First-principles data

GGA-PBE gives W3VS7Se in P3m1, No. 156 (biaxial ε∥ = +1%, (0001) plane) a density of states N(E) averaged over approximately EF ± 0.4 eV of 0.162 states/eV per atom, a spin polarization near the Fermi level of -29.71 % and a maximum local spin moment of 0.980 Bohr magnetons.
SevenNet-l3i5 (machine-learned potential) gives AgMoO3 in Pm-3m, No. 221 a volume of 13 A^3/atom.
MACE-MPA-0 (machine-learned potential) predicts that Ga6O in R-3m, No. 166 has an incompressibility of 41 GPa.
In experiments on InP (F-43m), the band gap is 1.34 eV (zinc blende, 300 K). GW (G0W0@LDA) gives ZB InP a computed electronic band gap of 1.0 eV.
GGA-PBE predicts that Fe6Co6PtNi in P4mm, No. 99 (biaxial ε∥ = +0.5%, (100) plane) has a magnetic moment per atom of 2.0 Bohr magnetons per atom.
PET-OMat-S (machine-learned potential) predicts that Fe5Pt3Ni2 in P4/mmm, No. 123 has a volume of 13 A^3/atom.
PBE+D3(BJ)-ATM gives Au3NbSe4 in P-43m an average electron effective mass of 0.19 m_e.
optB88-vdW gives GaB5N3Sb3 in P-6m2, No. 187 a volume of 16 A^3/atom.
revPBE gives BaSrZr2S6 in P-6m2, No. 187 (pressure: 0.5 GPa) a volume of 26 A^3/atom.
r²SCAN predicts that Li2AsPS6 in Cm, No. 8 (biaxial ε∥ = +3%, (100) plane) (remark: doubtful) has a directional harmonic mean hole mass ⟨1/mh*⟩⁻¹ of 1.099 m_e.
HSE gives a 2D slab of MnFeP2Se6 a computed electronic band gap of 0.0 eV.
HSE gives a 2D slab of ScGeBiTe4 a computed Eg (direct) of 1.280 eV.
Stillinger-Weber (force field) predicts that CdZn3STe3 in Pm, No. 6 (biaxial ε∥ = +2%, (001) plane) has a total energy per atom referenced to zero strain of 6.065 meV atom⁻¹ and an average in-plane stress (σxx + σyy)/2 (tensile > 0) of 1.731 GPa.
LDA gives a 2D slab of MoSe2 (+1% in-plane biaxial strain) an ionization potential of 5.6 eV.
MACE-MPA-0 (machine-learned potential) predicts that ordered KCl0.5Br0.5 in R-3m, No. 166 (biaxial ε∥ = +1.6%, (0001) plane) has a volume of 36 A^3/atom.
When In2O3 (R-3c) is measured, the volume is 12.61 Å³/atom (diffraction). GGA-PBE gives In2O3 in C2/m, No. 12 (remark: doubtful) a volume of 14 A^3/atom.
GGA-PBEsol gives Nb2MoGe2Si4 in Cm, No. 8 a density of states N(E) averaged over approximately EF ± 0.2 eV of 0.304 states/eV per atom.
GLLB-SC predicts that HfGe2TiO8 in C2/m, No. 12 (biaxial ε∥ = -1%, (010) plane) has a directional harmonic mean hole mass ⟨1/mh*⟩⁻¹ of 1.898 m_e.
PBE+D3(BJ) gives alpha-SnO in P4/nmm (-3% biaxial strain in the (001) plane) a lowest q = 0 optical phonon frequency ν_opt (minus sign if imaginary) of 117.2 cm^-1.
r²SCAN gives Ba3MgNb2O9 in P-3m1, No. 164 (pressure: 7.5 GPa) a volume change of -4.578 %.
CHGNet 0.3.0 (machine-learned potential) predicts that ordered GeS0.5Te0.5 in Pm, No. 6 (sheared by +4.5% between the [001] and [010] axes) has a lowest q = 0 optical phonon frequency ν_opt (minus sign if imaginary) of 36.17 cm^-1.
GGA-PBE predicts that Mn2PtPdNi4 in Pmmm, No. 47 has a magnetic moment per atom of 1.2 Bohr magnetons per atom.
GLLB-SC predicts that LiC in Immm, No. 71 (biaxial ε∥ = +2.4%, (001) plane) has a computed electronic band gap of 6.0 eV.
PBE+D3(BJ) predicts that AlBNSb in P-6m2, No. 187 has a lowest q = 0 optical phonon frequency ν_opt (minus sign if imaginary) of -236.8 cm^-1.
LDA predicts that Pt3TeSSe4 in Cm, No. 8 (pressure: 1 GPa) has a density of states N(E) averaged over approximately EF ± 0.2 eV of 0.242 states/eV per atom.
GGA-PBE predicts that Sc3SnN in Pm-3m, No. 221 has an incompressibility of 107 GPa.
GGA-PBE predicts that CrMoN2 in P-3m1, No. 164 (at the lattice parameters of WMoN2) has an average nearest-neighbor distance of 2.160 Å and a ⟨d⟩ from the Cr site to its 6 NNs of 2.130 Å.
GGA-PBE gives AlNO4 in P21, No. 4 (remark: doubtful: it includes the strain energy of another functional's geometry) a relative total energy (P3121 phase taken as zero) of -9.24 meV atom⁻¹.
PET-OMAD-S (machine-learned potential) predicts that K2Be2AsSb in P-6m2 (remark: without LO-TO splitting) has an ω_max(Γ) of 565 cm^-1.
TPSS gives Mn6InGaC2 in P4/mmm (+3% biaxial strain in the (001) plane) a density of states N(E) averaged over approximately EF ± 0.2 eV of 0.876 states/eV per atom, a spin polarization near the Fermi level of -29.09 % and a maximum local spin moment of 2.552 Bohr magnetons.
PBE+D3(BJ) gives LuGaAl2O6 in C2/m, No. 12 a formation energy per atom of -2.8 eV/atom.
GGA-PBEsol gives CaTaVO6 in F-43m (remark: doubtful) an average electron effective mass of 0.38 m_e.